First-principles data

formula & symmetry & system & measured & theory & remark & result \\
\hline
Heusler CrFe2Ga & Fm-3m & - & - & PBEsol+DMFT & - & maximum PM-phase persistent d-shell moment 1.231 μ_B; maximum short-time (τ = 0) d-shell moment 2.318 μ_B; quasi-particle mass in units of the bare band mass 2.274 \\
zirconium chloride & I-42m, tetragonal & 4 GPa & ZrCl4 (P2/c) at ambient pressure: volume 27.82 Å³/atom (diffraction) & LDA & - & volume per atom 23.2 Å3/atom \\
LiIrSe2 & R-3m & (11-20)-plane biaxial strain: +3%, cell clamped out of plane & - & HSE06 & - & computed bandgap energy 1.68 eV \\
Al$_{6}$Hf$_{4}$NbW & C2/m, monoclinic & - & - & PBEsol & - & bulk modulus B 133 GPa \\
Cu$_{3}$Ni$_{3}$Sn$_{2}$ & Fmmm, orthorhombic & (100)-plane biaxial strain: +3%, cell clamped out of plane & - & HSE06 & - & computed bandgap energy 0.00 eV \\
AlB$_{4}$N$_{5}$ & I-4m2, tetragonal & uniaxial [110] strain of +1% & - & PET-MAD-S 1.6 (machine-learned potential) & - & volume per atom 6.7 Å3/atom \\
Sc2HfVO & P4/mmm & - & - & r2SCAN & not the ground state & volume per atom 17.0 Å3/atom \\
boron nitride & F-43m, cubic & uniaxial ε_[001] = +3.6%, ε$_{⊥}$ = 0 & unstrained BN (zinc blende (cubic), F-43m): highest zone-centre phonon 1056 cm⁻¹ (Raman scattering) & HSE06 & without LO-TO splitting & highest-frequency Γ mode without LO–TO splitting 1043 1/cm \\